Sb1 Sc1 Se1 Te2 [R3m], on the lattice of SbGaSeTe2 | PBE+D3(BJ) | mean distance to the nearest neighbour: 2.845 Å | mean distance from the Sc site to its 6 nearest neighbours: 2.813 Å
CdSn3O4 [Cm] | vdW-DF-cx (remark: doubtful: it relaxed to a cell whose proportions differ from the given one's by over 8%) | hole mass (harmonic mean over directions): 1.311 m_e
wurtzite indium monoantimonide [P6_3mc] | DFT-r2SCAN | elastic constant C44: 17.05 GPa | Poisson's ratio (Hill average): 0.282 | Vickers hardness (empirical estimate): 3.247 GPa | longitudinal speed of sound in a polycrystal: 3.561 km/s | transverse speed of sound in a polycrystal: 1.964 km/s | elastic Debye temperature: 198.8 K; vs experimental value: InSb (F-43m): Poisson's ratio = 0.298 (isotropic average of measured elastic constants), longitudinal speed of sound = 3.59 km/s (293 K), transverse speed of sound = 1.91 km/s (293 K), Debye temperature = 202 K; InSb (sphalerite, F-43m): Vickers hardness = 220 kgf/mm² (square pyramid, H50)
Fe2As [P4/nmm], no spin | DFT-PBE (remark: doubtful: it includes the strain energy of another functional's geometry) | energy relative to the ferromagnetic start: 191.1 meV per Fe atom
Cs3TaNb2O9 [P4mm] | rSCAN | computed smallest direct gap: 3.018 eV
Cd3 Se1 Te2 [Cm], -0.5% uniaxial strain along [001] | DFT-PBEsol | longest distance from Se to its first shell of neighbours: 2.674 Å | mean transverse strain: 0.203 %
Fe1 Pt1 [Pm-3m] | r2SCAN+rVV10 (remark: not the ground state) | volume: 14.1 Å³/atom; vs experimental value: Fe1 Pt1 (P4/mmm): volume = 13.80 Å³/atom (diffraction)
Al1 N3 Sc1 Y1 [P3m1] | DFT (LDA) (remark: doubtful: the gap is so narrow that the bands may be inverted) | mean electron effective mass: 0.27 m_e
GaAlN2 [Cm], -2.4% biaxial strain in the (100) plane | GLLB-SC | hole mass (harmonic mean over directions): 0.763 m_e
Al3 Ga2 In1 N6 [P3m1], +1.12% shear strain between [1-100] and [0001] | DFT-PBEsol | mean distance to the nearest neighbour: 1.926 Å | shortest distance from Ga to its first shell of neighbours: 1.927 Å | longest distance from Ga to its first shell of neighbours: 1.961 Å
Ru3CoNi8 [Pmmm] | DFT-PBE (remark: doubtful: it includes the strain energy of another functional's geometry) | formation energy: 0.17 eV/atom
β-quartz silicon(IV) oxide, +1% uniaxial strain along [11-20] | Tersoff (force field) | energy relative to the unstrained cell: 0.386 meV/atom | uniaxial stress, positive in tension: 0.873 GPa